Simulation summary

Si2CGe (P63mc, hexagonal), (0001)-plane biaxial strain: -1.5% by PET-OMAD-S (machine-learned potential) => energy relative to the unstrained structure 4.048 meV per atom, average of the two in-plane principal stresses (tension taken as positive) -2.858 GPa
HfTiSi2O8 (C222), -0.75% uniaxial strain along [010] by PBEsol (remark: without LO-TO splitting) => ω_max(Γ) 890 cm⁻¹
Hf3Se2 (I4/mmm), +1% uniaxial strain along [110] by HSE06+D3(BJ) => computed electronic band gap 0.0 eV
AlInCu2Se4 (I-4, tetragonal) by PET-OMAD-S (machine-learned potential) (remark: without LO-TO splitting) => ω_max(Γ) 334 cm⁻¹
SnPdS2 (R-3m, rhombohedral) by PBEsol => enthalpy of formation -0.4 eV/atom
Mn4TiSc (F-43m, cubic), (111)-plane biaxial strain: -1% by PBEsol (remark: without LO-TO splitting) => ω_max(Γ) 377 cm⁻¹
SnSi5 (P2/m, monoclinic) by r2SCAN => bulk modulus B_0 84 GPa
NiFeCo2Zr8 (P422, tetragonal) by PBEsol (remark: without LO-TO splitting) => ω_max(Γ) 242 cm⁻¹
SrTe (P63/mmc, hexagonal), pressurized to 6 GPa by LDA => computed lowest direct band-gap energy E_dir 1.418 eV [observed: SrTe (Fm-3m) at ambient pressure: smallest direct gap = 3.6 eV (optical spectroscopy)]
CdGe2O5 (C2/c, monoclinic) by LDA => computed lowest direct band-gap energy E_dir 1.745 eV
AgLiB2O4 (I-4, tetragonal) by HSE06 => computed electronic band gap 4.4 eV
Al3Ni2Mn (P4/mmm, tetragonal) by PBEsol => magnetization M 0.3 μ_B/atom
Ir10WTa (C2/m, monoclinic) by HSE06 => enthalpy of formation -0.4 eV/atom
Si2N2O (Cmc21, orthorhombic), -0.5% [001] uniaxial strain by r2SCAN => lattice parameter along the a axis 8.894 Å, unit cell dimension b 5.504 Å, lattice parameter c 4.832 Å, crystal density 2.813 g/cm3, ⟨d_NN⟩ 1.662 Å, minimum distance from O to its nearest neighbors 1.625 Å [observed: Si2N2O (Cmc21): a = 8.871, b = 5.491, c = 4.85 Å (diffraction, on the paper's own axes); unstrained Si2N2O (orthorhombic, Cmc21): density = 2.81 g/cm³ (theoretical density)]
ZnHgS2 (Pna21, orthorhombic), (001)-plane biaxial strain: +1% by PBEsol => energy relative to the unstrained structure 1.659 meV per atom, average of the two in-plane principal stresses (tension taken as positive) 1.200 GPa
Rb5AuO2Te (P4/mmm) by TASK => effective mass of electrons 1.06 m_e
PdSeO4 (C2/c, monoclinic) by WC (remark: doubtful: it includes the strain energy of another functional's geometry) => enthalpy of formation -0.2 eV/atom
AlGa2 (C2/m, monoclinic) by HISS+SOC => computed electronic band gap 0.0 eV
TeSe2 (C2, monoclinic), +0.8% [010] uniaxial strain by optPBE-vdW (remark: doubtful: it relaxed to a cell whose proportions differ from the given one's by over 8%) => lowest ω_opt(Γ) (< 0 if imaginary) 98.38 cm⁻¹
Pd2PtMg (P4/mmm, tetragonal), (001)-plane biaxial strain: -2% by HSE12s => density of states within about 0.2 eV of the Fermi energy 0.661 states/eV per atom, average Fermi velocity 4.846 10⁵ m/s, average of the two in-plane principal stresses (tension taken as positive) -3.026 GPa
epsilon-TiO by r2SCAN => ρλ figure of merit for c-axis transport 58.81 10⁻¹⁶ Ω m²
Hg3CdTe4 (Amm2, orthorhombic), shear strain of +5.4% between the [001] and [100] directions by HSE12 (remark: doubtful: the result may have an error that comes from the set-up or the analysis) => energy relative to the unstrained structure 8.699 meV per atom, σ_shear 1.335 GPa
ZnLu2Mg (P4/mmm, tetragonal) by PBEsol => bulk modulus B_0 55 GPa
ZnNi6Ta (P-6m2, hexagonal) by LDA (remark: doubtful: it includes the strain energy of another functional's geometry) => enthalpy of formation -0.3 eV/atom
ZnPdBaAs2 (I-4m2, tetragonal) by r2SCAN => computed electronic band gap 0.0 eV
TiV3C4 (Pmm2) by PBEsol => lowest ω_opt(Γ) (< 0 if imaginary) 130.6 cm⁻¹
CoIn2Cu (P4/mmm) by SCAN (remark: not the ground state) => magnetization M 0.3 μ_B/atom
In2C3N6 (C2/m, monoclinic), +3% [100] uniaxial strain by evGW0@PBEsol => computed lowest direct band-gap energy E_dir 3.170 eV
MnHg2MgTe4 (P-4m2, tetragonal) by WC (remark: not the ground state) => cell volume per atom 33 Å^3/atom
CuIr2Y3 (P4/mmm, tetragonal) by MACE-MPA-0 (machine-learned potential) => bulk modulus B_0 101 GPa
CaSrO2 (P4/mmm, tetragonal) by HSE06 => computed electronic band gap 4.9 eV
Na2CaHfTe4 (P2/m), -0.8% biaxial strain in the (001) plane by PET-OMAD-S (machine-learned potential) => lowest ω_opt(Γ) (< 0 if imaginary) 46.26 cm⁻¹